First-principles data

Q: What does DFT (r2SCAN) give for orthorhombic MgAl₂S₄ (magnesium thioaluminate) (Pna2₁)?
A: The shear modulus is 22 GPa and the Young's modulus is 55 GPa.

Task: estimate the DFT-PBEsol result for tetragonal MnTiN (P4/mmm).
Answer: shear modulus 169 GPa and Young's modulus 417 GPa

Task: estimate the r2SCAN+rVV10 result for defect chalcopyrite zinc gallium selenide (I4̄).
Answer: shear modulus 29 GPa and Young's modulus 72 GPa

Q: What does DFT (r2SCAN) give for rhombohedral CuAlMo₂N₄ (R3̄m)?
A: The shear modulus is 131 GPa and the Young's modulus is 341 GPa.

Task: estimate the DFT (r2SCAN) result for V2CrH6 (Immm).
Answer: shear modulus 76 GPa and Young's modulus 186 GPa

Q: What does DFT (r2SCAN) give for cubic CoNi₆Pd (Fm3̄m)?
A: The shear modulus is 96 GPa and the Young's modulus is 247 GPa.

Q: What does DFT (r2SCAN) give for orthorhombic CuF₂·2H₂O (Pna2₁)?
A: The shear modulus is 17 GPa and the Young's modulus is 42 GPa.

Q: What does r2SCAN+rVV10 give for cubic In₃As₅O₁₂ (I4̄3m)?
A: The shear modulus is 42 GPa and the Young's modulus is 109 GPa.

Task: estimate the DFT (r2SCAN) result for cubic Fe₃Rh (Fm3̄m).
Answer: shear modulus 87 GPa and Young's modulus 230 GPa

Task: estimate the DFT (r2SCAN) result for hexagonal BaOsO₃ (P6₃/mmc).
Answer: shear modulus 60 GPa and Young's modulus 158 GPa

Task: estimate the DFT (r2SCAN) result for RhTi4N3 (R-3m).
Answer: shear modulus 102.7 GPa and Young's modulus 271 GPa

Task: estimate the DFT (r2SCAN) result for tetragonal Be₄SiO₃N₂ (I4̄m2).
Answer: shear modulus 174 GPa and Young's modulus 416 GPa

Q: What does DFT (r2SCAN) give for TiCoB4 (Pbam)?
A: The shear modulus is 169 GPa and the Young's modulus is 418 GPa.

Q: What does DFT (r2SCAN) give for cubic SRO?
A: The shear modulus is 95 GPa and the Young's modulus is 244 GPa.
As measured, SrRuO3 (Pnma) has a shear modulus of 60.1 GPa (sound velocities) and a Young's modulus of 161 GPa (sound velocities).

Task: estimate the DFT (r2SCAN) result for orthorhombic Gd₂CrNiSi₄ (Pmmn).
Answer: shear modulus 72 GPa and Young's modulus 178 GPa

Task: estimate the r2SCAN+rVV10 result for GaO (Pnnm).
Answer: shear modulus 40 GPa and Young's modulus 87 GPa

Q: What does DFT (r2SCAN) give for tetragonal Be₈SiC₅ (P4̄m2)?
A: The shear modulus is 235 GPa and the Young's modulus is 513 GPa.

Task: estimate the DFT (r2SCAN) result for tetragonal Fe₂Ru₃RhSn₂ (P4̄m2).
Answer: shear modulus 100 GPa and Young's modulus 260 GPa

Task: estimate the DFT (r2SCAN) result for tetragonal Co₈Ga (I4/mmm).
Answer: shear modulus 90 GPa and Young's modulus 234 GPa

Q: What does r2SCAN+rVV10 give for triclinic ScPS₄ (scandium thiophosphate) (P1̄)?
A: The shear modulus is 11.2 GPa and the Young's modulus is 27.6 GPa.

Q: What does r2SCAN+U give for rhombohedral NaMoO₂ (R3̄m)?
A: The shear modulus is 58 GPa and the Young's modulus is 148 GPa.

Task: estimate the DFT (r2SCAN) result for V2FeB2 (P4/mbm).
Answer: shear modulus 203 GPa and Young's modulus 483 GPa

Task: estimate the DFT (r2SCAN) result for tetragonal FeBeSi (P4/nmm).
Answer: shear modulus 63 GPa and Young's modulus 164 GPa

Q: What does r2SCAN+U give for orthorhombic Ac₂Cu₂O₅ (Pbam)?
A: The shear modulus is 66 GPa and the Young's modulus is 170 GPa.

Q: What does DFT (r2SCAN) give for Ti2FeRu5B2 (P4/mbm)?
A: The shear modulus is 141 GPa and the Young's modulus is 358 GPa.

Q: What does r2SCAN+rVV10 give for rhombohedral Bi2Te3 (R-3m)?
A: The shear modulus is 18 GPa and the Young's modulus is 45 GPa.
Experiment gives it a shear modulus of 18 GPa (polycrystal, 300 K, resonant ultrasound) and a Young's modulus of 32 GPa.

Q: What does DFT (r2SCAN) give for tetragonal Mg₂FeCoGe₂ (P4̄m2)?
A: The shear modulus is 48 GPa and the Young's modulus is 120 GPa.

Task: estimate the DFT (r2SCAN) result for cubic LiReO₄ (lithium perrhenate) (F4̄3m).
Answer: shear modulus 6 GPa and Young's modulus 17 GPa

Task: estimate the DFT (r2SCAN) result for FeNi2 (Cmmm).
Answer: shear modulus 89 GPa and Young's modulus 232 GPa

Q: What does DFT (r2SCAN) give for orthorhombic Zr₂FeNi (Pmma)?
A: The shear modulus is 29 GPa and the Young's modulus is 81 GPa.

Task: estimate the DFT (r2SCAN) result for rhombohedral Be₂ZrTiO₆ (R3̄).
Answer: shear modulus 112 GPa and Young's modulus 287 GPa

Q: What does DFT (r2SCAN) give for tetragonal KMnO₂ (I4̄2d)?
A: The shear modulus is 35 GPa and the Young's modulus is 88 GPa.